DD-RSH-CAM predicts that monoclinic RuOsP$_{4}$ (P2/m) has a theoretical widest gap near the Fermi level of 1.050 eV and a theoretical gap between filled and empty levels of 1.050 eV.

BEEF-vdW predicts that a phosphorus dopant on an oxygen site in tetragonal Cu$_{2}$BaO$_{2}$ (I4$_{1}$/amd) (1 in 12) has a theoretical widest gap near the Fermi level of 1.114 eV and a theoretical gap between filled and empty levels of 0.147 eV.

r²SCAN predicts that tetragonal Al$_{2}$Ga$_{5}$As$_{7}$ (I$\bar{4}$m2) has a theoretical widest gap near the Fermi level of 1.334 eV and a theoretical gap between filled and empty levels of 1.334 eV.

mBEEF predicts that a zinc dopant on a gallium site in monoclinic GaScSr$_{2}$O$_{5}$ (Cm) (1 in 4) (remark: doubtful: the moment doesn't fit the electron count, so bands are partly filled on this k-mesh) has a theoretical widest gap near the Fermi level of 3.802 eV and a theoretical gap between filled and empty levels of 0.000 eV.

HSE gives orthorhombic Na$_{2}$FrP (Pmmn) a theoretical widest gap near the Fermi level of 0.657 eV and a theoretical gap between filled and empty levels of 0.657 eV.

DSH predicts that a sulfur dopant on a bromine site (site 3 of 3) in trigonal Sc$_{2}$H$_{2}$ClBr$_{3}$ (P3m1) (1 in 12) has a theoretical widest gap near the Fermi level of 3.301 eV.

Experiment gives GaAgS2 (Pna21) a band gap of 2.81 eV (nanostructure, UV-vis absorption edge). HSE predicts that a chlorine dopant on a sulfur site (site 2 of 2) in orthorhombic GaAgS$_{2}$ (1 in 16) has a theoretical widest gap near the Fermi level of 1.381 eV, a theoretical gap between filled and empty levels of 0.452 eV, a net spin moment of the cell of 1 μB and a largest spin moment on one atom of 0.259 μB.

HSE06+D3(BJ) gives a magnesium dopant on an indium site in trigonal InSiTe$_{3}$ (P$\bar{3}$1m) (16.7% Mg) a theoretical widest gap near the Fermi level of 1.006 eV and a theoretical gap between filled and empty levels of 0.000 eV.

Experimentally, undoped Ga2O3 (α, corundum, R-3c) has a band gap of 5.1 eV. r2SCANh predicts that a chromium dopant on a gallium site in corundum-type Ga$_{2}$O$_{3}$ (1 in 16) has a theoretical widest gap near the Fermi level of 3.806 eV, a theoretical gap between filled and empty levels of 3.806 eV, a net spin moment of the cell of 3 μB and a largest spin moment on one atom of 2.878 μB.

HSE gives an yttrium dopant on a barium site in orthorhombic BaHOI (Pnma) (1 in 8) a theoretical widest gap near the Fermi level of 3.855 eV, a theoretical gap between filled and empty levels of 0.775 eV and a net spin moment of the cell of 1 μB.

GGA-PBEsol predicts that a silicon dopant on an antimony site (site 2 of 2) in monoclinic ordered AlAs$_{0.4}$Sb$_{0.6}$ (Cm) (1 in 9) has a theoretical widest gap near the Fermi level of 0.569 eV and a theoretical gap between filled and empty levels of 0.000 eV.

evGW@r2SCAN gives a calcium dopant on a strontium site in double perovskite TaAlSr$_{2}$O$_{6}$ (1 in 8) a theoretical widest gap near the Fermi level of 6.100 eV and a theoretical gap between filled and empty levels of 6.100 eV.

PBEsol+D3(BJ) gives rhombohedral ZnLi$_{4}$N$_{2}$ (R$\bar{3}$m) a theoretical widest gap near the Fermi level of 1.068 eV and a theoretical gap between filled and empty levels of 1.068 eV.

HSE predicts that neutral interstitial hydrogen in triclinic Ga$_{2}$RaSiSe$_{6}$ (P1) (30-atom cell) (remark: doubtful) has a theoretical widest gap near the Fermi level of 1.414 eV.

HSE gives Cl substituting for S (site 4 of 7) in In8SeS7 (Pm) (1 in 14) a theoretical widest gap near the Fermi level of 1.435 eV and a theoretical gap between filled and empty levels of 0.000 eV.

MGGAC predicts that a phosphorus dopant on a tellurium site (site 1 of 3) in triclinic ordered Ag$_{2}$Se$_{0.25}$Te$_{0.75}$ (P1) (1 in 6) has a theoretical widest gap near the Fermi level of 0.497 eV and a theoretical gap between filled and empty levels of 0.000 eV.

r2SCAN+rVV10 gives a neutral vacant sulfur site (site 5 of 5) in monoclinic Sn$_{2}$Zr$_{2}$S$_{7}$Se (Pm) (24-atom cell) a theoretical widest gap near the Fermi level of 0.715 eV and a theoretical gap between filled and empty levels of 0.715 eV.

DD-PBE0 gives a neutral zirconium-on-hafnium antisite in trigonal ZrHfSSe$_{3}$ (P$\bar{3}$m1) (48-atom cell) a theoretical widest gap near the Fermi level of 0.800 eV and a theoretical gap between filled and empty levels of 0.800 eV.

GGA-PBEsol predicts that tetragonal Be$_{4}$KAs$_{3}$ (P4/mmm) has a theoretical widest gap near the Fermi level of 0.321 eV and a theoretical gap between filled and empty levels of 0.321 eV.

DD-RSH-CAM predicts that Al substituting for Zn in MgZnS2 (Pmn21) (1 in 16) has a theoretical widest gap near the Fermi level of 3.916 eV and a largest spin moment on one atom of 0.026 μB.

GGA-PBEsol predicts that monoclinic ZnCd$_{4}$SeTe$_{4}$ (Cm) has a theoretical widest gap near the Fermi level of 0.585 eV and a theoretical gap between filled and empty levels of 0.585 eV.

HSE gives neutral interstitial hydrogen in rhombohedral TlKCl$_{2}$ (R$\bar{3}$m) (28-atom cell) a theoretical widest gap near the Fermi level of 3.017 eV, a theoretical gap between filled and empty levels of 3.017 eV, a net spin moment of the cell of 1 μB and a largest spin moment on one atom of 0.743 μB.

M05 predicts that CdZn7O8 (Amm2) has a theoretical widest gap near the Fermi level of 3.401 eV and a theoretical gap between filled and empty levels of 3.401 eV.

HSE gives a gallium dopant on a zinc site in tetragonal ZnCdSi$_{2}$P$_{4}$ (I$\bar{4}$) (1 in 5) a theoretical widest gap near the Fermi level of 2.064 eV and a theoretical gap between filled and empty levels of 0.000 eV.